compound  symmetry  case  functional  remark  result  expt.
BaFe2PbO6  P4/mmm  -  GGA-PBE  doubtful  density of states within about 0.2 eV of the Fermi energy 0.227 states/eV per atom; spin polarization near EF -15.74 %  -
GeSi3O8  Immm  +1.5% biaxial strain in the (001) plane  rigid-ion Morse (force field)  -  strain energy 7.806 meV per atom; avg. in-plane stress (+ = tension) 9.422 GPa  -
rhombohedral YOF  R-3m  +2.4% biaxial (0001) strain at constant perpendicular cell length  GGA-PBE  -  effective mass of electrons 1.34 m_e  -
Ni2O2Se  I4_1md  under an applied pressure of 4.5 GPa  GGA-PBEsol  -  density of states within about 0.2 eV of the Fermi energy 0.853 states/eV per atom; spin polarization near EF 11.90 %; highest spin moment of any atom 0.607 Bohr magnetons  -
rutile TiO2  P4_2/mnm  uniaxial strain ∥ [100]: +2%, transverse dimensions constant  GFN1-xTB (tight binding)  -  strain energy 2.263 meV per atom; applied uniaxial stress (σ > 0 for tension) 3.841 GPa  -
CaLa2FeO6  R-3  +0.5% [0001] uniaxial strain  GGA-PBEsol  -  a 5.757 Å; unit-cell edge length c 13.29 Å; ρ 6.136 g cm⁻³; avg. NN distance rNN 2.025 Å; shortest Fe–neighbor distance in the first coordination shell 1.891 Å; largest Fe–ligand distance in the first coordination shell 1.891 Å  -
orthorhombic MgSiN2  Pna21  -1% uniaxial strain along [100]  HSE06@PBE  -  calculated lowest direct bandgap 5.829 eV  MgSiN2 (Pna21): smallest direct gap = 6.35 eV (film, optical transmittance)
Y4AsO4Cl  P2/m  -0.5% [010] uniaxial strain  DFT-LDA  -  hole conductivity effective mass (directional harmonic mean) 0.642 m_e; strain energy 0.192 meV per atom; applied uniaxial stress (σ > 0 for tension) -0.783 GPa  -